Computed values

formula & space group & case & functional & remark & result & experiment \\
\hline
Bi & Im-3m & - & GGA-PBEsol & - & volume per atom 29.9 Å³ per atom & Bi (R-3m): volume 35.38 Å³/atom (diffraction) \\
HfPt$_2$SSe$_5$ & - & atomically thin sheet, uniaxially strained by -2% along a shortest lattice vector & PW91 & doubtful & E$_{vac}$ − E$_{CBM}$ 4.76 eV & - \\
orthorhombic ordered Sn$_{0.75}$Si$_{0.25}$C & Amm2, #38 & Ima2 ordered phase & MACE-MPA-0 (machine-learned potential) & - & relative energy vs. P$\bar{4}$3m ordering 36.62 meV atom⁻¹ & - \\
cubic Au$_3$Mg & Pm$\bar{3}$m, #221 & - & WC & - & volume per atom 17.2 Å³ per atom & Au3Mg (Cmcm): volume 16.92 Å³/atom (diffraction) \\